Simulation summary

We ran r²SCAN on tetragonal GeHfTi (space group I4/mmm) and found that its E_form is -0.73 eV per atom.
When monoclinic Al4CoPtRh (space group C2/m) is calculated with r2SCAN+rVV10, the E_form is -0.78 eV per atom.
We ran TM on cubic CoFeMnTi (space group F-43m) (remark: doubtful: it includes the strain energy of another functional's geometry) and found that its E_form is -0.22 eV per atom.
When La2Sb (space group Pnma) is calculated with WC (remark: doubtful: it includes the strain energy of another functional's geometry), the E_form is -0.84 eV per atom. Experiment gives La2Sb (I4/mmm) a formation enthalpy of -293.8 kJ/mol (300 K, direct-reaction isoperibol calorimetry).
When monoclinic O6Sb2Zn3 (space group P21/c) is calculated with SevenNet-0+D3(BJ) (machine-learned potential), the E_form is -1.40 eV per atom.
When monoclinic IrP4Rh (space group Pc) is calculated with SevenNet-l3i5 (machine-learned potential), the E_form is -0.71 eV per atom.
When triclinic Al2SeTe3Zn (space group P1) is calculated with GGA-PBEsol, the E_form is -0.49 eV per atom.
We ran PET-OMAD-S (machine-learned potential) on Be2Hg8Se6Te3S (space group C2) and found that its E_form is -0.22 eV per atom.
We ran DFT-LDA on tetragonal Cu8Se (space group I4/mmm) (remark: doubtful: it includes the strain energy of another functional's geometry) and found that its E_form is 0.09 eV per atom.
We ran RPA@r2SCAN on W3PN2 (space group R32) (remark: doubtful: it includes the strain energy of another functional's geometry) and found that its E_form is 0.08 eV per atom.
When monoclinic HfS8Ti2Zr (space group P2/m) is calculated with rev-vdW-DF2, the E_form is -1.58 eV per atom.
When a sheet of Sn2GeS3 is calculated with r²SCAN, the E_form is -0.35 eV per atom.
We ran r²SCAN on Sr5Nb2V2O15 (space group P3m1) and found that its E_form is -3.13 eV per atom.
When K2CuSb (space group Cmcm) is calculated with SOGGA, the E_form is -0.22 eV per atom.
We ran mBEEF on tetragonal GaLa2Ni2 (space group P4/mbm) (remark: doubtful: it includes the strain energy of another functional's geometry) and found that its E_form is -0.47 eV per atom.
When CaGa4O7 (space group C2/c) is calculated with r²SCAN, the E_form is -2.31 eV per atom.
We ran rVV10 on monoclinic Hf3S6Te4Zr2 (space group Cm) and found that its E_form is -1.31 eV per atom.
When CaZn4Al2 (space group I4/mmm) is calculated with HSE (remark: doubtful: it includes the strain energy of another functional's geometry), the E_form is -0.11 eV per atom.
When monoclinic ReS5SeW2 (space group Cm) is calculated with rev-vdW-DF2, the E_form is -0.71 eV per atom.
We ran PBEsol+D3(BJ) on trigonal Cu2KNaTe2 (space group P-3m1) (remark: doubtful: it includes the strain energy of another functional's geometry) and found that its E_form is -0.46 eV per atom.
When cubic AlCu12Li3 (space group Im-3m) is calculated with AM05 (remark: doubtful: it includes the strain energy of another functional's geometry), the E_form is -0.03 eV per atom.
We ran r²SCAN on orthorhombic O8Si2SnTi (space group Pmmm) and found that its E_form is -2.57 eV per atom.
When CoNi2Al2 (space group R-3m) is calculated with r2SCAN+rVV10 (remark: doubtful: it includes the strain energy of another functional's geometry), the E_form is -0.20 eV per atom.
We ran PET-MAD-S 1.6 (machine-learned potential) on orthorhombic BRh2 (space group Pnnm) (remark: doubtful: it relaxed to a cell whose proportions differ from the given one's by over 8%) and found that its E_form is -0.32 eV per atom.
When Au3Cu (space group I4/mmm) is calculated with HSE (remark: doubtful: it includes the strain energy of another functional's geometry), the E_form is -0.05 eV per atom. Experimentally, Au3Cu (phase not stated) has a formation enthalpy of -16.1 kJ/mol (298 K).
When Ba2CaPbSe4 (space group P2/m) is calculated with MACE-MPA-0 (machine-learned potential), the E_form is -1.65 eV per atom.
We ran MS2 on triclinic Fe3In2Si3 (space group P-1) (remark: doubtful: it includes the strain energy of another functional's geometry) and found that its E_form is 0.02 eV per atom.
We ran SOGGA on Hf3Ti3Si4 (space group Amm2) and found that its E_form is -0.88 eV per atom.
When Ba3Pd2Ag7 (space group R-3m) is calculated with PET-MAD-S 1.6 (machine-learned potential), the E_form is -0.27 eV per atom.
We ran DFT-LDA on HfNb2Si2 (space group P4/mbm) (remark: doubtful: it includes the strain energy of another functional's geometry) and found that its E_form is -0.79 eV per atom.
We ran r²SCAN on rhombohedral CoFeSb2Ti2 (space group R3m) (remark: doubtful) and found that its E_form is -0.49 eV per atom.
When monoclinic Au2HgSSeSiTe2 (space group Cm) is calculated with GGA-PBEsol, the E_form is -0.09 eV per atom.